Calculated properties

PbCdSeTe [R3m], (11-20) surface, 4.2 Å film by PET-MAD-S 1.6 (machine-learned potential) -> γ_surf 0.16 J m⁻²
boron nitride, sulfur substitutional on nitrogen in a sheet, 1 in 16 by r2SCAN+D3(BJ) -> substitution energy 4.91 eV
hexagonal WMo3Te8 [P-6m2], neutral tellurium vacancy (site 4 of 4), 36-atom cell by rev-vdW-DF2 -> average outward displacement of the defect's nearest neighbors -0.235 Å, largest host-atom relaxation distance 0.272 Å
K4HgP2 [R-3m], neutral P-on-Hg antisite, 28-atom cell, from the pure elements by DFT-PBE -> E_f 0.53 eV
ceria (CeO2) [Fm-3m], (111) surface, 9.5 Å film by DFT-PBEsol -> calculated E_gap 1.86 eV; vs experiment: bulk CeO2 (fluorite, Fm-3m): band gap = 3.2 eV (single crystal, UV-visible absorption)
CaBi2, thin (001)-oriented layer, about 9 Å thick by DFT-r2SCAN -> E_vac − E_F 3.60 eV
tetragonal YInN2 [I41/amd], (001) surface plane, 11.6 Å film by PET-MAD-S 1.6 (machine-learned potential) -> γ_surf 1.15 J m⁻²
monoclinic Na9Sb2P [C2/m], tellurium substitutional on antimony, 1 in 4 by DFT-HSE06 -> calculated widest band gap in the vicinity of the Fermi level 0.890 eV, calculated occupied-unoccupied gap 0.000 eV
Rh2Al9, (001) film, about 9 Å thick, with Pt for the outermost Al by DFT-PBEsol -> mean density of states in a window of roughly ±0.2 eV centred on E_F 0.460 states/eV per atom
MnP-type platinum silicide, indium substitutional on silicon, 6.25% In by DFT-PBEsol -> cell parameter a 5.629 Å, b lattice parameter 3.608 Å, cell parameter along the c axis 5.963 Å, avg. dopant–NN distance (8 neighbors) 2.741 Å, relative change in volume per atom 1.642 %
monoclinic FeCo2Pt [C2/m], (010) surface plane, 3.9 Å film by DFT (LDA) -> E_vac − E_F 5.07 eV
PbSrHfTiO6 [Pmm2], Zr substituting for Hf, 1 in 4 by DFT-r2SCAN -> substitution energy 0.28 eV
InBi [P4/nmm], (100) surface, 9.9 Å film by WC (remark: doubtful: it includes the strain energy of another functional's geometry) -> γ_surf 0.48 J m⁻²
tetragonal NaGaTe2 [I4/mcm] by PET-MAD-S 1.6 (machine-learned potential) -> modulus of rigidity (Hill average) 10.95 GPa, E_Hill 28.72 GPa, C11 32.67 GPa, C12 27.16 GPa, C13 9.89 GPa, C33 73.39 GPa
monoclinic WMoS2Se2 [Pm] by GFN1-xTB (tight binding) (remark: doubtful: it relaxed to a cell whose proportions differ from the given one's by over 8%) -> cell volume per atom 18.0 A^3/atom
rhombohedral GeSi3C3Sn [R3m], neutral silicon vacancy (site 3 of 3), 32-atom cell, from the pure elements by PET-OMat-S (machine-learned potential) -> E_f -0.41 eV
rhombohedral BiFeO3 [R3c], Pb substituting for Bi, 1 in 6 by DFT-PBEsol -> net spin magnetic moment per cell 1 μ_B, maximum local spin moment 3.628 μ_B
alpha-germanium monoselenide [Pnma], atomically thin sheet, 4 layers by DFT (LDA) -> calculated E_gap 0.88 eV; vs experiment: GeSe (Pnma): band gap = 1.26 eV (nanostructure, 4 layers, diffuse reflectance)
cubic calcium hydride fluoride [F-43m], (110) surface plane, 11.5 Å film by DFT-HSE06 -> calculated direct gap E_g,dir 5.153 eV
monoclinic TaMoSe4 [Cm], atomically thin sheet, 1 layer by DFT (LDA) -> E_vac − E_F 5.66 eV
cubic dititanium carbide [Fd-3m], neutral titanium vacancy, 24-atom cell, C-rich by DFT-r2SCAN -> E_f 3.84 eV
Cu2GaAl2 [P3m1], (11-20) surface, 4.1 Å film by DFT-PBEsol -> mean distance to the closest neighbouring atom 2.486 Å, z_max − z_min of the slab's atomic positions 2.301 Å, shortest interatomic distance d_min 2.479 Å
germanium arsenide, atomically thin sheet by DFT-r2SCAN (remark: doubtful: it includes the strain energy of another functional's geometry) -> heat of formation -0.04 eV atom⁻¹
1T-SnSSe, atomically thin sheet, 2 layers by DFT-PBEsol (remark: doubtful) -> ionisation energy 6.36 eV